Ru-Rh-Co compound Ru4Rh3Co (Pm), +1.6% biaxial strain in the (001) plane; MACE-MPA-0 (machine-learned potential); average volume per atom: 14 Å³ per atom
O8P2RbTa (C2/m), +1.5% uniaxial strain along [001]; HSE06; average volume per atom: 17 Å³ per atom
hafnium tungsten zirconium carbide (HfWZr2C4) (R-3m); N12; average volume per atom: 12 Å³ per atom
IrCu4Al5 (C2/m); r2SCAN; average volume per atom: 14 Å³ per atom
Ga2SSb2Se5 (Cm), +0.75% uniaxial strain along [001]; rev-vdW-DF2; average volume per atom: 25 Å³ per atom
scandium bismuth sulfide (Sc5Bi4S) (Immm); PET-MAD-S 1.6 (machine-learned potential); average volume per atom: 25 Å³ per atom
rock-salt LaN (Fm-3m); revPBE0; average volume per atom: 19 Å³ per atom; vs measured: volume 18.50 Å³/atom (diffraction)
Au2Sb3 (P63/mmc); mBEEF; average volume per atom: 24 Å³ per atom
AgC4N3 (Ima2), +0.8% biaxial strain in the (010) plane; r2SCAN+D3(BJ); average volume per atom: 15 Å³ per atom
F2PtS2 (C2/m), at 1.5 GPa; r2SCAN+rVV10; average volume per atom: 18 Å³ per atom
V-Ru compound VRu3 (Pm-3m); PET-OMat-S (machine-learned potential); average volume per atom: 14 Å³ per atom
ordered Sc0.625Ga0.375N (Cmmm); HSE06; average volume per atom: 11 Å³ per atom
V-Al compound VAl4 (Im-3m); r2SCAN; average volume per atom: 20 Å³ per atom
C14H10 (P21); HSE06+D3; average volume per atom: 10 Å³ per atom; vs measured: volume 10.09 Å³/atom (diffraction)
Ga2Al5P7 (R3m), +2% uniaxial strain along [11-20]; GFN1-xTB (tight binding); average volume per atom: 22 Å³ per atom
BeZnGe2As4 (I-42m); PBEsol; average volume per atom: 21 Å³ per atom